{"formula": "trigonal CdHgS2(11-20) surface", "sg": "P3m1", "case": "film 8.4 angstroms in thickness", "xc": "HSE06@PBE", "computed minimum direct energy gap [eV]": 2.137}
{"formula": "In3GaSe4", "sg": "Pm", "case": "sheet, 1 layer", "xc": "HSE03", "computed minimum direct energy gap [eV]": 2.298}
{"formula": "rhombohedral GaAlAsSb(11-20) surface", "sg": "R3m", "case": "film 8.3 angstroms in thickness", "xc": "PBE0@PBE", "computed minimum direct energy gap [eV]": 2.350}
{"formula": "trigonal Ga2NAs(11-20) surface", "sg": "P3m1", "case": "film 5.4 angstroms in thickness", "xc": "LDA", "computed minimum direct energy gap [eV]": 0.952}
{"formula": "hexagonal InTe", "sg": "P6_3/mmc", "case": "ultrathin sheet, 2-layer", "xc": "r2SCAN+D3(BJ)", "computed minimum direct energy gap [eV]": 1.487, "experiment": "InTe (P63/mmc): band gap = 2.1 eV (film, 1 layer, scanning tunnelling spectroscopy)"}
{"formula": "monoclinic NbOI2", "sg": "C2", "case": "ultrathin sheet, 1 ML", "xc": "LDA", "computed minimum direct energy gap [eV]": 0.747}
{"formula": "monoclinic HfZrO4(0 1 0) surface", "sg": "Pc", "case": "film 15.1 angstroms in thickness", "xc": "PBE", "computed minimum direct energy gap [eV]": 3.581}
{"formula": "monoclinic CSi2N4", "sg": "P2_1/m", "xc": "PBEsol", "computed minimum direct energy gap [eV]": 2.377}
{"formula": "YSc2In3N6", "sg": "C2/m", "xc": "PBEsol", "computed minimum direct energy gap [eV]": 2.048}
{"formula": "monoclinic CsInTe3", "sg": "P2_1/c", "xc": "HSE06@PBE", "computed minimum direct energy gap [eV]": 1.814}
{"formula": "monoclinic In4TeSeS2", "sg": "Cm", "case": "ultrathin sheet, 1 ML", "xc": "PBE0@PBE", "computed minimum direct energy gap [eV]": 2.814}
{"formula": "cubic SnOS(0 0 1) surface", "sg": "P2_13", "case": "film 5.7 angstroms in thickness", "xc": "PBEsol", "computed minimum direct energy gap [eV]": 0.554}
{"formula": "wurtzite InN", "sg": "P63mc", "case": "(10-10) surface, 12.2 Å film", "xc": "HSEsol", "computed minimum direct energy gap [eV]": 0.842, "experiment": "bulk InN (P63mc): band gap = 0.7 eV (300 K, direct)"}
{"formula": "orthorhombic PbSiO4", "sg": "Pmn2_1", "xc": "HSE06@PBE", "computed minimum direct energy gap [eV]": 1.596}
{"formula": "trigonal SrCeO3", "sg": "P3m1", "xc": "PBEsol", "computed minimum direct energy gap [eV]": 2.032}
{"formula": "monoclinic SnGeSe4", "sg": "P2/m", "case": "ultrathin sheet, 1 ML", "xc": "revPBE+D3(BJ)", "computed minimum direct energy gap [eV]": 0.445}
{"formula": "rhombohedral MgInAlO4(11-20) surface", "sg": "R3m", "case": "film 8.3 angstroms in thickness", "xc": "PBE0", "computed minimum direct energy gap [eV]": 4.012}
{"formula": "zincite (ZnO)", "case": "(10-10) surface plane, film 11.2 angstroms in thickness", "xc": "HSE06@PBE", "computed minimum direct energy gap [eV]": 2.571, "experiment": "bulk ZnO (wurtzite, P63mc): band gap = 3.2 eV"}
{"formula": "orthorhombic Ga4AlPAs4(1 0 0) surface", "sg": "Imm2", "case": "film 4.0 angstroms in thickness", "xc": "HSE06@PBE", "computed minimum direct energy gap [eV]": 2.408}
{"formula": "zinc-blende AlAs", "xc": "r2SCAN", "computed minimum direct energy gap [eV]": 2.396, "experiment": "smallest direct gap = 3.13 eV (Γ point)"}
{"formula": "monoclinic Y2Hf2O7", "sg": "C2/m", "xc": "r2SCAN", "computed minimum direct energy gap [eV]": 5.057}
{"formula": "orthorhombic SnSi3(1 0 0) surface", "sg": "Pmn2_1", "case": "film thickness: 10.1 Å, termination: H", "xc": "HSE06@PBE", "computed minimum direct energy gap [eV]": 1.575}
{"formula": "monoclinic In4AlP2As3(1 0 0) surface", "sg": "C2", "case": "film 18.7 angstroms in thickness", "xc": "PBE0@PBE", "computed minimum direct energy gap [eV]": 2.114}
{"formula": "orthorhombic HfSnO4", "sg": "Cmmm", "xc": "HSE06@PBE", "computed minimum direct energy gap [eV]": 3.925}